r²SCAN gives Gd4PdO7 [P-1, no. 2] (remark: the magnetic order is undecided) a maximum on-site magnetic moment of 6.86 μ_B, a net magnetization of 0.49 T and a FM stabilisation energy against the most favourable competing order of -3 meV per magnetic atom.

r²SCAN predicts that Zr63Ru [Im-3m, no. 229] (remark: the magnetic order is undecided) has a maximum on-site magnetic moment of 0.36 μ_B, a net magnetization of 0.01 T and a magnitude of the spin polarisation of the Fermi-level density of states of 4 %.

r²SCAN gives Fe4CoAl2 [R-3m, no. 166] a maximum on-site magnetic moment of 2.80 μ_B, a net magnetization of 1.54 T, a magnitude of the spin polarisation of the Fermi-level density of states of 50 % and a FM stabilisation energy against the most favourable competing order of 8 meV per magnetic atom.

r²SCAN predicts that β-Cu2As2O7 has a maximum on-site magnetic moment of 0.69 μ_B, a net magnetization of 0.00 T and a FM stabilisation energy against the most favourable competing order of -23 meV per magnetic atom.

r²SCAN+U predicts that PrCrF6 [Fm-3m, no. 225] (remark: 4f moments left out) has a maximum on-site magnetic moment of 2.41 μ_B, a net magnetization of 0.00 T and a FM stabilisation energy against the most favourable competing order of -1 meV per magnetic atom.

GGA-PBEsol predicts that C14 TaMn2 (remark: the magnetic order is undecided) has a maximum on-site magnetic moment of 0.63 μ_B, a net magnetization of 0.00 T, a magnitude of the spin polarisation of the Fermi-level density of states of 0.00 % and a FM stabilisation energy against the most favourable competing order of -2 meV per magnetic atom.

r²SCAN gives Mn5Sn7 [I4mm, no. 107] (remark: the magnetic order is undecided) a maximum on-site magnetic moment of 3.65 μ_B, a net magnetization of 0.50 T, a magnitude of the spin polarisation of the Fermi-level density of states of 17 % and a FM stabilisation energy against the most favourable competing order of -59 meV per magnetic atom.

In experiments on BaMn2O3 (Immm), the ordered moment is 4.7 μB (for Mn, roughly, at 3 K, by neutron diffraction, on a powder). GGA-PBEsol predicts that BaMn2O3 [Immm, no. 71] has a maximum on-site magnetic moment of 3.61 μ_B, a net magnetization of 0.00 T and a FM stabilisation energy against the most favourable competing order of -223 meV per magnetic atom.

r²SCAN predicts that Co20Ga3B6 [Fm-3m, no. 225] has a maximum on-site magnetic moment of 1.56 μ_B, a net magnetization of 0.97 T, a magnitude of the spin polarisation of the Fermi-level density of states of 48 % and a FM stabilisation energy against the most favourable competing order of 52 meV per magnetic atom.

r²SCAN+U predicts that BaV4O8 [C2/m, no. 12] (remark: the magnetic order is undecided) has a maximum on-site magnetic moment of 1.42 μ_B, a net magnetization of 0.37 T and a FM stabilisation energy against the most favourable competing order of 0.0 meV per magnetic atom.

r²SCAN0 predicts that AgMg31O32 [P4/mmm, no. 123] (remark: the magnetic order is undecided) has a maximum on-site magnetic moment of 0.54 μ_B and a net magnetization of 0.02 T.

In experiments on FeNb3S6 (P6322), the ordered moment is 3.8 μB (for Fe, 4.2 K). r²SCAN predicts that FeNb3S6 [P6322, no. 182] has a maximum on-site magnetic moment of 3.26 μ_B, a net magnetization of 0.00 T, a magnitude of the spin polarisation of the Fermi-level density of states of 0.00 % and a FM stabilisation energy against the most favourable competing order of -7 meV per magnetic atom.

r²SCAN+U+rVV10 predicts that ilmenite-type MnSnO3 has a maximum on-site magnetic moment of 4.20 μ_B, a net magnetization of 0.00 T and a FM stabilisation energy against the most favourable competing order of -13 meV per magnetic atom.

r²SCAN+rVV10 gives Ti5Bi [Cmmm, no. 65] a maximum on-site magnetic moment of 1.20 μ_B, a net magnetization of 0.00 T, a magnitude of the spin polarisation of the Fermi-level density of states of 0.00 % and a FM stabilisation energy against the most favourable competing order of -45 meV per magnetic atom.

r²SCAN+rVV10 gives WIn31P32 [P-43m, no. 215] a maximum on-site magnetic moment of 0.45 μ_B, a net magnetization of 0.00 T and a FM stabilisation energy against the most favourable competing order of -2 meV per magnetic atom.

r²SCAN+U predicts that LuY15Mo16O48 [Cm, no. 8] has a maximum on-site magnetic moment of 1.67 μ_B, a net magnetization of 0.00 T and a FM stabilisation energy against the most favourable competing order of -58 meV per magnetic atom.

Measurements on CeC2 (I4/mmm) find an ordered moment of 1.74 μB (for Ce, 5 K, neutron powder diffraction). r²SCAN predicts that CaC2-type CeC2 has a maximum on-site magnetic moment of 0.73 μ_B, a net magnetization of 0.00 T, a magnitude of the spin polarisation of the Fermi-level density of states of 0.00 % and a FM stabilisation energy against the most favourable competing order of -9 meV per magnetic atom.

r²SCAN predicts that Ti2Ni3Be [P63/mmc, no. 194] has a maximum on-site magnetic moment of 0.51 μ_B, a net magnetization of 0.27 T, a magnitude of the spin polarisation of the Fermi-level density of states of 27 % and a FM stabilisation energy against the most favourable competing order of 17 meV per magnetic atom.

r²SCAN+U predicts that Sm2V2O7 [Fd-3m, no. 227] (remark: 4f moments left out) has a maximum on-site magnetic moment of 0.86 μ_B, a net magnetization of 0.18 T and a FM stabilisation energy against the most favourable competing order of 6 meV per magnetic atom.

r²SCAN predicts that ScTiO [P3m1] has a maximum on-site magnetic moment of 0.15 μ_B, a net magnetization of 0.13 T, a magnitude of the spin polarisation of the Fermi-level density of states of 31 % and a FM stabilisation energy against the most favourable competing order of 7 meV per magnetic atom.

r²SCAN gives CoSn2 [I4/mcm, no. 140] a maximum on-site magnetic moment of 0.61 μ_B, a net magnetization of 0.00 T, a magnitude of the spin polarisation of the Fermi-level density of states of 0.00 % and a FM stabilisation energy against the most favourable competing order of -20 meV per magnetic atom.

r²SCAN+rVV10 gives CoNi8 [I4/mmm, no. 139] a maximum on-site magnetic moment of 2.07 μ_B, a net magnetization of 0.98 T, a magnitude of the spin polarisation of the Fermi-level density of states of 68 % and a FM stabilisation energy against the most favourable competing order of 69 meV per magnetic atom.

HSEsol gives Ca7Sc16TiSe32 [C2/m] (remark: the magnetic order is undecided) a maximum on-site magnetic moment of 1.50 μ_B and a net magnetization of 0.02 T.

revTPSS predicts that Ti3AuN [Pm-3m] (remark: the magnetic order is undecided) has a maximum on-site magnetic moment of 0.12 μ_B, a net magnetization of 0.10 T, a magnitude of the spin polarisation of the Fermi-level density of states of 43 % and a FM stabilisation energy against the most favourable competing order of 2 meV per magnetic atom.

r²SCAN+U gives MgGaVO4 [P4122, no. 91] a maximum on-site magnetic moment of 1.51 μ_B, a net magnetization of 0.00 T and a FM stabilisation energy against the most favourable competing order of -53 meV per magnetic atom.

r²SCAN predicts that Mn4C [Pm-3m] has a maximum on-site magnetic moment of 4.33 μ_B, a net magnetization of 1.00 T, a magnitude of the spin polarisation of the Fermi-level density of states of 22 % and a FM stabilisation energy against the most favourable competing order of -228 meV per magnetic atom.

r²SCAN gives Ti5Sb [Cmmm] a maximum on-site magnetic moment of 0.87 μ_B, a net magnetization of 0.00 T, a magnitude of the spin polarisation of the Fermi-level density of states of 0.00 % and a FM stabilisation energy against the most favourable competing order of -8 meV per magnetic atom.

r²SCANh gives FeCo2Sn4 [C2/m, no. 12] (remark: the magnetic order is undecided) a maximum on-site magnetic moment of 2.85 μ_B, a net magnetization of 0.54 T and a FM stabilisation energy against the most favourable competing order of 46 meV per magnetic atom.

r²SCAN gives V8Co [I4/mmm, no. 139] a maximum on-site magnetic moment of 1.08 μ_B, a net magnetization of 0.05 T, a magnitude of the spin polarisation of the Fermi-level density of states of 14 % and a FM stabilisation energy against the most favourable competing order of 21 meV per magnetic atom.

r²SCAN+rVV10 predicts that CdPd3P16F48 [F-43m, no. 216] (remark: the magnetic order is undecided) has a maximum on-site magnetic moment of 0.07 μ_B, a net magnetization of 0.02 T and a magnitude of the spin polarisation of the Fermi-level density of states of 100 %.

r²SCAN gives URh2Sn [Pnma, no. 62] a maximum on-site magnetic moment of 1.83 μ_B, a net magnetization of 0.00 T, a magnitude of the spin polarisation of the Fermi-level density of states of 0.00 % and a FM stabilisation energy against the most favourable competing order of -4 meV per magnetic atom.

r²SCAN predicts that Pu2In [P63/mmc, no. 194] has a maximum on-site magnetic moment of 5.55 μ_B, a net magnetization of 0.00 T, a magnitude of the spin polarisation of the Fermi-level density of states of 0.00 % and a FM stabilisation energy against the most favourable competing order of -13 meV per magnetic atom.